| crystal | space group | system | method | result | measured |
|---|---|---|---|---|---|
| Li7O2Cl3 | I4/mmm, no. 139 | - | HSE06+BSE | E_B of the lowest-lying direct exciton 0.828 eV; first bright exciton energy E_X 6.079 eV; refractive index at 589 nm including excitonic effects 1.874 | - |
| CuHfO3 | R3c, no. 161 | - | DFT-r2SCAN | D(E) averaged from about 0.4 eV below to about 0.4 eV above E_F 0.332 states/eV per atom; spin polarization ratio near the Fermi energy -96.82 %; frequency of the highest optical mode at Γ in the computed cell 735.8 cm-1; largest local magnetic moment (spin contribution) 0.656 μ_B | - |
| CoNiTe2O2 | P4mm | +1.2% biaxial strain in the (001) plane | DFT-r2SCAN | calculated E_gap 0.00 eV | - |
| cupric sulfide | P63mc, no. 186 | - | OFR2 | V/N 17.0 A^3/atom | CuS (P63/mmc): volume 17.04 Å³/atom (diffraction) |
| Sc2SeP | R-3m, no. 166 | - | DFT-PBEsol | D(E) averaged from about 0.2 eV below to about 0.2 eV above E_F 0.383 states/eV per atom; ⟨v_F⟩ 5.690 10⁵ m/s; polycrystalline shear modulus in the Voigt-Reuss-Hill approximation 63.53 GPa; Young's modulus E in the Hill approximation 156.1 GPa; C11 177.5 GPa; C12 48.14 GPa | - |
| Bi3AsS3Te3 | Pm | - | PET-OMat-S+D3(BJ) (machine-learned potential) | formation enthalpy -0.26 eV/atom | - |
| RuIr7 | Fm-3m, no. 225 | - | TM | formation enthalpy -0.02 eV/atom | - |
| Al4P2AsSb | Pmm2, no. 25 | at 1 GPa | PET-OMAD-S+D3(BJ) (machine-learned potential) | V/N 22.0 A^3/atom | - |
| ZrNb3C2N2 | P4/mmm, no. 123 | - | DFT-PBEsol | K_0 306 GPa | - |
| In4PN2Sb | P-4m2 | - | r2SCAN-L | D(E) averaged from about 0.2 eV below to about 0.2 eV above E_F 0.251 states/eV per atom | - |
| SrCaSb | I4/mmm | at 4 GPa | DFT-r2SCAN | lattice parameter a 4.728 Å; c 16.89 Å; density 4.388 g/cm³; average nearest-neighbor distance 3.255 Å; smallest first-neighbour distance of calcium 3.243 Å; maximum distance from Ca to its first-shell neighbors 3.779 Å | - |
| ZrGa2Al3 | P-4m2 | - | DFT-PBEsol | calculated E_gap 0.00 eV | - |